Formula; Symmetry; Case; Functional; Remark; Result; measured
Mg2FeRu(P2O7)2; P-1; -; HSE06; -; theoretical electronic band gap 2.9 eV; -
NaLa2FeO6; P21/c, no. 14; -; r2SCAN+rVV10; -; "calculated density 6.13 g/cc; E_compound − E_competing phases -67 meV atom⁻¹; E_coh 5.90 eV atom⁻¹"; -
Sr4Ca2Hf3O10S2; P21/c, no. 14; -; r2SCAN; -; "calculated density 5.87 g/cc; E_compound − E_competing phases 38 meV atom⁻¹; E_coh 6.43 eV atom⁻¹"; -
DyLuCu2O4; R-3m, no. 166; -; HSE06; 4f levels left out; theoretical electronic band gap 4.0 eV; -
Sc5As3; Pnma; -; r2SCAN; -; "calculated density 4.71 g/cc; E_compound − E_competing phases -2 meV atom⁻¹; E_coh 4.84 eV atom⁻¹; DOS at E_F 0.71 per eV per atom"; -
Hg3CrO5; P3, no. 143; -; r2SCAN; -; magnetic moment per atom 0.0 μB per atom; -
Sb15IF48; Cm, no. 8; non-spin-polarized; optB86b-vdW; -; V/N 16 Å^3/atom; -
CoIr2; P63/mmc, no. 194; (0001) surface, slab: large; r2SCAN; -; H2O adsorption energy (r2SCAN) -0.47 eV; -
Na2Zn11S12; P42/nmc, no. 137; -; r2SCAN+rVV10; -; "elongation ratio of the Wulff shape 1; equilibrium morphology flatness 1.82; area fraction of the dominant facet family in the Wulff shape 52 %; area-averaged γ of the equilibrium crystal shape (ECS) 0.57 J m⁻²; formation energy E_f of 5 nm NPs -0.896 eV atom⁻¹; sphericity of the equilibrium crystal shape 0.77"; -
Ti2Ga2O; R-3m, no. 166; -; r2SCAN; -; ΔH_f -1.2 eV atom⁻¹; -
Ba2CuWO6; I4/mmm, no. 139; -; r2SCAN; -; V/N 13 Å^3/atom; Ba2CuWO6 (I4/m): volume = 13.37 Å³/atom (diffraction)
FeTi3TaO10; Imma, no. 74; -; r2SCAN+U; -; "largest atomic magnetic moment 3.85 Bohr magnetons; volume magnetization μ_0M 0.00 T; E(lowest non-FM order) − E(FM) -153 meV per magnetic atom"; -
SnGeTeS; R3m; -; HSE06; -; theoretical electronic band gap 0.7 eV; -
ScTi2Mo2Tc2; R-3m, no. 166; (10-10) surface; r2SCAN; -; WF 3.7 eV; -
BaY2O4; Pnma, no. 62; -; r2SCAN; -; ΔH_f -3.6 eV atom⁻¹; -
NaTaTe2; P21/m, no. 11; (100) surface; r2SCAN+rVV10; -; γ_surf 0.4 J m⁻²; -